DFT results

At the GGA-PBEsol level, the (110) surface of TaFeRhZn (F-43m) (6.4 Å film) (remark: doubtful) shows a surface energy σ of 2.54 J/m².
At the r²SCAN level, trigonal Co2TaP2 (P-3m1, No. 164) shows a unit-cell parameter a of 3.585 Å and a length of lattice vector c of 5.820 Å.
According to mBEEF, the neutral As self-interstitial (As_i) in trigonal Al3GaIn2As6 (P3m1, No. 156) (relative to the pure elements, supercell of 36 atoms) (remark: doubtful: it includes the strain energy of another functional's geometry) has an E_form of 3.17 eV.
At the mTASK level, monoclinic Ag2Te3Mo3O16 (C2, No. 5) shows a calculated width of the largest electronic gap close to EF of 2.511 eV and a calculated HOMO-LUMO energy gap ΔEHL of 2.511 eV. As measured, it has a band gap of 2.85 eV.